Computed values

Within r²SCAN, Cd2HgS2Se in P3m1 is found to have a cell volume per atom of 26.8 Å^3/atom.

Within GGA-PBE, Sr2HfRuO6 in I4/m is found to have a cell volume per atom of 13.2 Å^3/atom.

Within SevenNet-l3i5 (machine-learned potential), cubic K2ReBr6 in Fm-3m (remark: not the ground state) is found to have a cell volume per atom of 33.7 Å^3/atom. When K2ReBr6 (Fm-3m) is measured, the volume is 31.65 Å³/atom (diffraction).

Ba2OsAlO6 in Fm-3m was studied in GGA-PBEsol (remark: not the ground state), where its cell volume per atom equals 12.2 Å^3/atom.

NbTi in Pm-3m was studied in BLYP, where its cell volume per atom equals 18.1 Å^3/atom.

Within GGA-PBEsol, Mn2AuGa in P4/mmm is found to have a cell volume per atom of 14.5 Å^3/atom.

Cd5Mg2S7 in R3m was studied in GGA-PBEsol, where its cell volume per atom equals 24.1 Å^3/atom.

CdZn2O3 in P3m1 was studied in GGA-PBE, where its cell volume per atom equals 13.7 Å^3/atom.